DFT (PBEsol) predicts that Pb2HfTiO6 (R3m) has a calculated density of 9.335 g/cm3, a mean nearest-neighbour distance of 2.061 Å, a lattice parameter along the a axis of 5.680 Å, a c-axis length of 14.07 Å and a shortest distance between lead and a neighbouring atom of 2.477 Å.
GW (G₀W₀@PBE) predicts that rock-salt SrTe (#225) (+1.6% biaxial strain in the (001) plane, other dimensions held) has a calculated min. direct gap of 3.553 eV. In the lab, unstrained SrTe (Fm-3m) shows a smallest direct gap of 3.6 eV (optical spectroscopy).
revTPSS gives orthorhombic VTi3Ge4Si4 (#44) a V/N of 14.4 A^3/atom.
DFT (PBE) predicts that rhombohedral Nb2LiNaO6 (#146) (+1.5% biaxial strain in the (0001) plane, other dimensions held) has a ΔE vs. the undeformed cell of 2.773 meV per atom and a mean biaxial stress (tension positive) of 2.831 GPa.